1. Co3Al2Si3O12 garnet: MS2 polycrystalline shear modulus G 93.2 GPa, E_iso 240 GPa, orientation-averaged Poisson's ratio 0.285, C11 313 GPa, C12 121 GPa, C13 121 GPa
2. LaRu4P12 [Im-3]: HSEsol polycrystalline shear modulus G 118 GPa, E_iso 296 GPa, orientation-averaged Poisson's ratio 0.248, C11 348 GPa, C12 120 GPa, C13 120 GPa
3. CoBr2 [P-3m1]: rev-vdW-DF2 polycrystalline shear modulus G 11.0 GPa, E_iso 28.6 GPa, orientation-averaged Poisson's ratio 0.305, C11 57.8 GPa, C12 29.2 GPa, C13 10.0 GPa
4. orthorhombic Bi2Ga4O9 [Pbam, No. 55]: PBE+D3 polycrystalline shear modulus G 51.1 GPa, E_iso 129 GPa, orientation-averaged Poisson's ratio 0.263, C11 122 GPa, C12 66.8 GPa, C13 53.2 GPa
5. xenotime HoPO4: r2SCAN polycrystalline shear modulus G 68.8 GPa, E_iso 180 GPa, orientation-averaged Poisson's ratio 0.309, C11 290 GPa, C12 33.0 GPa, C13 106 GPa [lab value: Young's modulus = 170 GPa (polycrystal, 98% dense), Poisson's ratio = 0.299 (polycrystal, 98% dense)]
6. Th3P4-type Hf3N4: PBE polycrystalline shear modulus G 116 GPa, E_iso 292 GPa, orientation-averaged Poisson's ratio 0.263, C11 380 GPa, C12 119 GPa, C13 119 GPa
7. WB4 [P63/mmc]: vdW-DF-cx polycrystalline shear modulus G 214 GPa, E_iso 518 GPa, orientation-averaged Poisson's ratio 0.211, C11 559 GPa, C12 124 GPa, C13 105 GPa
8. α-CuInSe2: r2SCAN+D4 polycrystalline shear modulus G 23.3 GPa, E_iso 62.3 GPa, orientation-averaged Poisson's ratio 0.337, C11 81.4 GPa, C12 54.3 GPa, C13 54.5 GPa [lab value: shear modulus = 21.81 GPa (polycrystal, 295 K, from pulse-echo speeds of sound), Young's modulus = 58.94 GPa (polycrystal, 295 K, from pulse-echo speeds of sound), Poisson's ratio = 0.35 (polycrystal, 295 K, from pulse-echo speeds of sound)]
9. β-FeB: BLYP polycrystalline shear modulus G 121 GPa, E_iso 313 GPa, orientation-averaged Poisson's ratio 0.293, C11 339 GPa, C12 196 GPa, C13 171 GPa [lab value: Young's modulus = 343 GPa (298 K), Poisson's ratio = 0.15]
10. cubic NdB6 [Pm-3m, No. 221]: optB86b-vdW polycrystalline shear modulus G 108 GPa, E_iso 270 GPa, orientation-averaged Poisson's ratio 0.246, C11 466 GPa, C12 32.3 GPa, C13 32.3 GPa [lab value: C11 = 469 GPa (single crystal, 200 K, ultrasonic), C12 = 73 GPa (single crystal, 200 K, ultrasonic)]
11. NaMnF3 [Pnma]: LDA polycrystalline shear modulus G 27.6 GPa, E_iso 73.8 GPa, orientation-averaged Poisson's ratio 0.338, C11 136 GPa, C12 54.3 GPa, C13 65.9 GPa
12. zircon-type DyVO4: RPBE polycrystalline shear modulus G 47.0 GPa, E_iso 124 GPa, orientation-averaged Poisson's ratio 0.320, C11 201 GPa, C12 38.0 GPa, C13 76.5 GPa [lab value: C11 = 242 GPa (tetragonal I4_1/amd, 298 K, Brillouin scattering), C12 = 50 GPa]
13. scheelite-type BaWO4: r2SCAN+rVV10 polycrystalline shear modulus G 27.1 GPa, E_iso 71.7 GPa, orientation-averaged Poisson's ratio 0.323, C11 104 GPa, C12 63.8 GPa, C13 47.6 GPa
14. tetragonal zircon BiVO4 [I41/amd, No. 141]: PBE polycrystalline shear modulus G 35.4 GPa, E_iso 95.7 GPa, orientation-averaged Poisson's ratio 0.352, C11 173 GPa, C12 39.6 GPa, C13 81.9 GPa
15. Ni: r2SCAN+D3 polycrystalline shear modulus G 114 GPa, E_iso 293 GPa, orientation-averaged Poisson's ratio 0.287, C11 324 GPa, C12 181 GPa, C13 181 GPa [lab value: shear modulus = 78 GPa (fcc), Young's modulus = 210 GPa (approximate), Poisson's ratio = 0.306 (isotropic, unmagnetised), C11 = 248.1 GPa (single crystal, 300 K), C12 = 147 GPa (single crystal, bulk value, ultrasonic)]
16. Ge: optB86b-vdW polycrystalline shear modulus G 46.8 GPa, E_iso 113 GPa, orientation-averaged Poisson's ratio 0.202, C11 108 GPa, C12 40.2 GPa, C13 40.2 GPa [lab value: shear modulus = 54.5 GPa (isotropic aggregate from single-crystal elastic data), Young's modulus = 132 GPa, Poisson's ratio = 0.27 (298 K), C11 = 124 GPa (diamond, 298 K, ultrasound), C12 = 48.23 GPa (single crystal, 298 K)]
17. RhSb3 [Im-3]: vdW-DF3-opt2 polycrystalline shear modulus G 53.3 GPa, E_iso 134 GPa, orientation-averaged Poisson's ratio 0.258, C11 180 GPa, C12 48.3 GPa, C13 48.3 GPa
18. Fe2As [P4/nmm]: revPBE+D3 polycrystalline shear modulus G 37.3 GPa, E_iso 104 GPa, orientation-averaged Poisson's ratio 0.397, C11 212 GPa, C12 123 GPa, C13 148 GPa
19. cubic KMnF3: PBE0 polycrystalline shear modulus G 30.4 GPa, E_iso 79.2 GPa, orientation-averaged Poisson's ratio 0.301, C11 119 GPa, C12 39.9 GPa, C13 39.9 GPa [lab value: shear modulus = 32.5 GPa (VRH average of elastic constants of Aleksandrov et al.), Poisson's ratio = 0.294 (cubic perovskite, 298 K, Hill average of single-crystal elastic constants, ultrasonic pulse), C11 = 115.3 GPa (perovskite, 293 K, sound velocity), C12 = 39.7 GPa (perovskite, 293 K, sound velocity)]
20. cubic NbRh3 [Pm-3m, No. 221]: RPBE polycrystalline shear modulus G 142 GPa, E_iso 355 GPa, orientation-averaged Poisson's ratio 0.251, C11 379 GPa, C12 167 GPa, C13 167 GPa
21. zinc-blende HgSe [F-43m, No. 216]: vdW-DF3-opt2 polycrystalline shear modulus G 12.0 GPa, E_iso 33.1 GPa, orientation-averaged Poisson's ratio 0.383, C11 55.1 GPa, C12 43.1 GPa, C13 43.1 GPa [lab value: shear modulus = 14.8 GPa (isotropic average of measured elastic constants), Poisson's ratio = 0.361 (isotropic average of measured elastic constants), C11 = 62.2 GPa (zinc blende, 292 K, ultrasound), C12 = 44 GPa (300 K)]
22. alpha-SnSe [Pnma, No. 62]: BLYP (remark: it relaxed far from the starting structure) polycrystalline shear modulus G 3.36 GPa, E_iso 8.28 GPa, orientation-averaged Poisson's ratio 0.233, C11 1.6 GPa, C12 -0.4 GPa, C13 0.9 GPa [lab value: shear modulus = 9.7 GPa (ultrasonic pulse echo), Young's modulus = 39 GPa (α), Poisson's ratio = 0.37 (ultrasonic pulse echo)]
23. orthorhombic MgCr2O4 [Cmcm, No. 63]: vdW-DF-cx polycrystalline shear modulus G 102 GPa, E_iso 261 GPa, orientation-averaged Poisson's ratio 0.277, C11 348 GPa, C12 118 GPa, C13 75.0 GPa
24. gamma-CuI [F-43m, No. 216]: PBE+D3 polycrystalline shear modulus G 14.8 GPa, E_iso 40.1 GPa, orientation-averaged Poisson's ratio 0.357, C11 57.8 GPa, C12 41.2 GPa, C13 41.2 GPa [lab value: C11 = 45.1 GPa (sphalerite), C12 = 30.7 GPa (sphalerite)]
25. tetragonal CdSiP2 [I-42d, No. 122]: rVV10 polycrystalline shear modulus G 38.7 GPa, E_iso 99.0 GPa, orientation-averaged Poisson's ratio 0.277, C11 114 GPa, C12 52.9 GPa, C13 58.9 GPa
26. rock-salt YSb [Fm-3m, No. 225]: r2SCAN0 polycrystalline shear modulus G 44.8 GPa, E_iso 110 GPa, orientation-averaged Poisson's ratio 0.225, C11 158 GPa, C12 20.8 GPa, C13 20.8 GPa
27. perovskite NaMgF3 [Pnma, No. 62]: vdW-DF3-opt2 polycrystalline shear modulus G 43.8 GPa, E_iso 110 GPa, orientation-averaged Poisson's ratio 0.250, C11 141 GPa, C12 42.0 GPa, C13 51.2 GPa [lab value: shear modulus = 46.7 GPa (single crystal, Brillouin spectroscopy)]
28. orthorhombic Ba2YCu3O7 [Pmmm, No. 47]: revPBE+D3 polycrystalline shear modulus G 58.7 GPa, E_iso 151 GPa, orientation-averaged Poisson's ratio 0.286, C11 220 GPa, C12 118 GPa, C13 63.9 GPa [lab value: shear modulus = 38.5 GPa (291 K, bulk YBCO with microcracks), Young's modulus = 157.9 GPa (powder, 0 K, ultrasonic pulse-echo), Poisson's ratio = 0.21 (ceramic, oxygen content 7-x)]
29. natalyite (NaVSi2O6): revPBE+D3 polycrystalline shear modulus G 68.7 GPa, E_iso 172 GPa, orientation-averaged Poisson's ratio 0.248, C11 227 GPa, C12 87.3 GPa, C13 51.8 GPa
30. ZrSiO4 [I41/amd]: B3LYP polycrystalline shear modulus G 105 GPa, E_iso 271 GPa, orientation-averaged Poisson's ratio 0.291, C11 397 GPa, C12 59.5 GPa, C13 150 GPa [lab value: shear modulus = 98.5 GPa (zircon, 293 K, resonant ultrasound spectroscopy), Young's modulus = 206 GPa (zircon), Poisson's ratio = 0.25 (zircon, 298 K), C11 = 423.7 GPa (ultrasonic pulse superposition and phase comparison), C12 = 70.3 GPa (zircon, single crystal, nonmetamict), C13 = 149.5 GPa (zircon, single crystal)]
31. Ta4AlC3 MAX phase: vdW-DF-cx polycrystalline shear modulus G 158 GPa, E_iso 391 GPa, orientation-averaged Poisson's ratio 0.237, C11 460 GPa, C12 156 GPa, C13 153 GPa [lab value: shear modulus = 132 GPa, Young's modulus = 324 GPa, Poisson's ratio = 0.23 (β)]
32. orthorhombic Fe7C3 [Pnma, No. 62]: PBE polycrystalline shear modulus G 96.6 GPa, E_iso 256 GPa, orientation-averaged Poisson's ratio 0.325, C11 363 GPa, C12 170 GPa, C13 172 GPa